DFT results

Task: estimate the PBE result for orthorhombic Sc2Cr4Ge5 (Ibam).
Answer: largest spin moment on one atom 0.980 μB

Task: estimate the r2SCAN result for tetragonal Ti3Au2In (P4/mmm) (at 4 GPa) (remark: doubtful).
Answer: largest spin moment on one atom 0.738 μB

Task: estimate the r2SCAN result for CsRbCdNiF6 (F-43m) (spins ferromagnetic).
Answer: largest spin moment on one atom 1.759 μB

Task: estimate the r²SCAN+rVV10 result for monoclinic MnS6F2 (C2/m) (AFM, alternating (010) planes).
Answer: largest spin moment on one atom 4.555 μB and energy relative to the ferromagnetic start -0.60 meV per Mn atom

Q: What does SCAN give for Mn2CoAl (F-43m)?
A: The largest spin moment on one atom is 3.599 μB.

Task: estimate the WC result for BaSrScFeO6 (F-43m) (on the lattice of BaSrLaFeO6).
Answer: largest spin moment on one atom 2.304 μB

Task: estimate the r2SCAN result for In3Na2TiO6 (C2/m) (remark: doubtful: the result may have an error that comes from the set-up or the analysis).
Answer: largest spin moment on one atom 0.493 μB

Task: estimate the rMGGAC result for Sr3Fe3Si2SbO14 (P321) (spins parallel).
Answer: largest spin moment on one atom 4.163 μB
Experimentally, Sr3Fe3Si2SbO14 (P321) has an ordered moment of 4.31 μB (for Fe, 1.8 K, neutron powder diffraction).

Task: estimate the rev-vdW-DF2 result for Mg2MnBr6 (R-3).
Answer: largest spin moment on one atom 4.390 μB

Task: estimate the r2SCAN result for PbMoF6 (P312) (-3% uniaxial strain along [0001]).
Answer: largest spin moment on one atom 1.712 μB, energy relative to the unstrained cell 0.936 meV/atom and uniaxial stress, positive in tension -0.712 GPa

Q: What does HSE06 give for Magnéli phase V8O15?
A: The largest spin moment on one atom is 1.355 μB.

Task: estimate the PBEsol+SOC result for tetragonal Ba2Ni3Sb2O2 (I4/mmm) (remark: doubtful).
Answer: largest spin moment on one atom 0.559 μB

Task: estimate the HSE06 result for hexagonal U2NiZnSn2 (P-6m2) ((0001) plane strained biaxially by +3%, remaining dimensions unchanged) (remark: doubtful: the result may have an error that comes from the set-up or the analysis).
Answer: largest spin moment on one atom 2.408 μB

Q: What does LDA give for orthorhombic Mg2MnSe3 (Imm2) (spin spiral with a rotation angle of 120°)?
A: The largest spin moment on one atom is 4.036 μB and the energy relative to the parallel start is -65.82 meV per Mn atom.

Task: estimate the WC result for Li2MnCl4 (I-42m) (+0.8% biaxial strain in the (001) plane).
Answer: largest spin moment on one atom 4.282 μB

Task: estimate the r²SCAN+rVV10 result for tetragonal SrMnBi2 (I-4m2).
Answer: largest spin moment on one atom 4.265 μB
In experiments on SrMnBi2 (I4/mmm), the ordered moment is 3.75 μB (single crystal, for Mn, 10 K, single-crystal neutron diffraction).

Task: estimate the r²SCAN+D3(BJ) result for orthorhombic CeBr3 (Cmcm).
Answer: largest spin moment on one atom 0.983 μB

Q: What does HSE06 give for monoclinic CoFCl (P21/m) (↑↓↑↓ spin order)?
A: The largest spin moment on one atom is 2.688 μB and the energy relative to the parallel start is -6.948 meV per Co atom.

Task: estimate the TPSS result for YVNO (P4/mmm).
Answer: largest spin moment on one atom 2.265 μB

Q: What does HSE06 give for UAs (P63/mmc) (started as wurtzite)?
A: The largest spin moment on one atom is 2.606 μB, the energy relative to the Pm-3m structure is 16.55 meV/atom, the density of states within about 0.2 eV of the Fermi level is 0.158 states/eV per atom and the spin polarisation near the Fermi level is 46.34 %.
Experiment gives UAs (NaCl type, Fm-3m) an ordered moment of 2.24 μB (for U, type IA phase, just below the 63 K moment-jump transition, neutron diffraction).

Task: estimate the PBEsol result for trigonal BaFeSbO6 (P312) (AFM, alternating (10-10) planes).
Answer: largest spin moment on one atom 2.243 μB and energy relative to the ferromagnetic start -15.60 meV per Fe atom

Task: estimate the LDA result for rhombohedral LiFeHfTiO6 (R3).
Answer: largest spin moment on one atom 3.673 μB

Q: What does r2SCAN give for tetragonal CsK2MnS4 (I-42m)?
A: The largest spin moment on one atom is 2.023 μB.

Q: What does PBEsol+SOC give for tetragonal Nd2AlNO3 (I4mm)?
A: The largest spin moment on one atom is 2.823 μB and the largest orbital moment on one atom, in size is 1.993 μB.